Computed values

* tetragonal ordered Li3OCl0.5Br0.5 [P4/mmm, No. 123], Li-site Ni (NiLi) (site 2 of 3), 1 out of 18: r2SCAN+rVV10 (remark: doubtful: it includes the strain energy of another functional's geometry) substitution energy E_sub 3.12 eV
* orthorhombic Sn2CuAu(010) surface [Pnnm, No. 58], t_film = 14.6 Å: rev-vdW-DF2 mean density of states in a window of roughly ±0.2 eV centred on E_F 0.399 states/eV per atom
* α-cristobalite silicon dioxide(001) surface [P4_12_12, No. 92], t_film = 5.1 Å: HSE06@PBE calculated band gap 5.33 eV [expt.: SiO2 (P3221): optical gap = 8.5 eV (the onset of absorption, not the exciton's peak, at 80 K, by optical absorption, on a single crystal)]
* Pb3S2Se [P-3m1], (10-10) surface, 14.6 Å film: RPBE ionisation energy 4.59 eV
* zinc-blende aluminium phosphide: PBE ε_∞ (isotropic average) 8.141, direction-averaged n(0) 2.853, optical birefringence (extraordinary minus ordinary) 0.000 [expt.: electronic permittivity = 7.5 (300 K), refractive index = 3 (zincblende, 300 K)]
* monoclinic ordered Sc0.75Al0.25N [C2/m, No. 12]: BLYP (remark: doubtful: it includes the strain energy of another functional's geometry) formation energy -1.92 eV atom⁻¹
* CuAl2, (100)-oriented film, approximately 9 Å thick, with Co on the outermost Al sites: PBE net spin moment 0.13 μ_B/atom
* tetragonal ordered AlAs0.8Sb0.2 [I-4m2, No. 119], neutral Sb self-interstitial (Sb(i)), supercell of 30 atoms: PBEsol maximum host-atom displacement Δr_max 1.865 Å